Ti$_3$SiC$_2$ MAX phase
functional: r²SCAN
cell volume per atom: 12.0 Å³/atom
measured: volume = 11.89 Å³/atom (diffraction)

Pt$_5$TlAs [P4/mmm, No. 123]
functional: GGA-PBEsol
cell volume per atom: 16.5 Å³/atom

CaCu$_3$Ru$_4$O$_{12}$ [Im$\bar{3}$, No. 204], (411) slab
functional: r²SCAN
surface energy: 1.56 J m-2

PdCu$_2$ [P$\bar{3}$m1, No. 164]
functional: r²SCAN
elastic shear modulus: 61 GPa
E: 163 GPa

rhodarsenide (Rh$_2$As), O interstitial (O$_{\mathrm{i}}$)
functional: r²SCAN
binding energy E$_b$ of one inserted O atom: -0.60 eV
relaxation volume of one O interstitial: 16.7 Å3
change in the cell's net magnetic moment due to a single oxygen interstitial: 0.00 μB

InAlSe$_3$ [P6$_1$, No. 169]
functional: r²SCAN
elastic shear modulus: 17 GPa
E: 43 GPa

Cd4TeSe2S [I-42m]
functional: r2SCAN+rVV10
crystal density: 5.51 g/cc
E$_{compound}$ − E$_{competing}$ phases: 11 meV atom⁻¹
cohesion energy: 2.72 eV atom⁻¹

Cd$_2$GeO$_4$ [Pnma, No. 62], face: (1 0 0), atoms: as cut
functional: a search for surface states (r2SCAN)
calculated portion of the bandgap spanned by surface states: 0.49 eV
calculated band gap narrowing due to occupied surface states: 0.49 eV
calculated extent of unoccupied surface states into the band gap: 0.00 eV

K$_2$ZnGeH(SH)S$_3$ [P$\bar{1}$, No. 2]
functional: r²SCAN
cell volume per atom: 22.3 Å³/atom

Ca$_3$Zn$_3$Ga$_8$ [Immm, No. 71]
functional: r²SCAN
cell volume per atom: 18.8 Å³/atom

SrCuScS$_3$ [Cmcm, No. 63]
functional: r²SCAN
formation energy from the elements: -1.86 eV atom⁻¹

ZrTaSi [Pnma, No. 62]
functional: r²SCAN
cell volume per atom: 17.9 Å³/atom

LaAg2Ga3 [P6/mmm], (20-21) surface
functional: r²SCAN
surface energy: 0.92 J m-2

SrAgSn [Pnma]
functional: r²SCAN
cell volume per atom: 27.2 Å³/atom

ZrPdAs [Pmmn, No. 59], (102) slab
functional: r²SCAN
remark: on (102), next to Pd and Zr
ΔE‡_diss(N$_2$*, r²SCAN): 1.65 eV
dissociative adsorption barrier of gas-phase N$_2$ (r2SCAN): 0.63 eV
r²SCAN co-adsorption energy of adjacent N$_2$ fragments: -0.49 eV
E$_{TS}$(N$_2$ dissociation, r²SCAN): 0.629 eV

Er$_2$TeS$_2$ [Pnma, No. 62]
functional: r2SCAN+rVV10
cell volume per atom: 23.3 Å³/atom